DFT results

[DFT (r2SCAN)] AgLuTe₂ (P3m1): enthalpy of formation = -0.98 eV/atom
[DFT (r2SCAN)] Ti₄ON₃ (Pm-3m): theoretical bandgap = 0.00 eV
[DFT (r2SCAN)] KCuO₃ (Pm-3m): enthalpy of formation = -0.44 eV/atom
[DFT (r2SCAN)] CuS₂ (Pnnm): volume = 16.4 Å³/atom; vs observed: CuS2 (P21): volume = 15.46 Å³/atom (293 K, diffraction)
[r²SCAN+rVV10] Ca₄PBr₅ (C2/m): calculated density = 3.28 g/cm³, decomposition energy ΔE_d (compound minus competing phases) = 3 meV per atom, cohesive energy (E_coh) = 4.11 eV/atom
[DFT (r2SCAN)] Cs₂RhH₅ (P4/mmm): electron effective mass for density of states calculations = 1.16 m_0, m*_e along the lightest axis = 0.12 m_0, m*_e along the heaviest axis = 4.90 m_0, CB to CB+1 separation ΔE at the CBM k-point = 1.88 eV, hole DOS mass = 18.48 m_0, smallest principal effective mass of holes = 2.98 m_0
[Boltzmann equation in PET-MAD, on a structure that the potential relaxed and DFT didn't] alpha-PbO2-type SnO₂ (Pbcn), temperature: 300: off-diagonal share of the lattice thermal conductivity at 300 K in an MLIP-based BTE calculation = 1 %, four-phonon scattering fraction for heat-carrying phonons at 300 K (BTE, MLIP) = 3 %, κ-weighted median phonon MFP (MLIP, BTE, 300 K) = 97.8 nm
[DFT (r2SCAN)] PbClF (F-43m): enthalpy of formation = -1.80 eV/atom; vs observed: PbClF (P4/nmm): formation enthalpy = -534.7 kJ/mol (298 K)
[DFT (PBEsol)] CaAl₂Ge₂ (P-3m1): bulk resistivity at room temperature = 53.6 micro-ohm cm
[r²SCAN+rVV10] ordered AuBr₀.₅Cl₀.₅ (P4₂cm): enthalpy of formation = -0.20 eV/atom
[DFT (r2SCAN)] NaSr4B3N6 (Im-3m): enthalpy of formation = -1.26 eV/atom
[r²SCAN+rVV10] K2InSb2 (Pnma), temperature: 300: phonon thermal conductivity κ_ph in the direction where it is highest, from the Boltzmann equation with r2SCAN at 300 K = 0.37 W/m-K, isotopically pure average lattice thermal conductivity at 300 K (r2SCAN, BTE) = 0.33 W/m-K, Γ_4ph/Γ_total of heat-carrying phonons at 300 K (r2SCAN, BTE) = 13 %, phonon mean free path at 50% cumulative lattice thermal conductivity at 300 K (BTE, r2SCAN) = 14.0 nm, r2SCAN phonon thermal conductivity in the a direction at 300 K from Boltzmann transport theory = 0.37 W/m-K, lattice contribution to the thermal conductivity along b at 300 K (Boltzmann transport, r2SCAN meta-GGA) = 0.32 W/m-K